crystal; symmetry; case; method; remark; calculated bandgap energy [eV]; measured
MnFeGa intermetallic; I4mm; (110) slab, 9.2 Å film; PBEsol; doubtful; 0.00; -
Bi2OS2; Cmc21; -; r2SCAN; -; 1.71; Bi2OS2 (P4/nmm): optical gap 0.99 eV (from a Tauc plot that assumes a direct transition, at an unstated temperature, by diffuse reflectance, on a powder)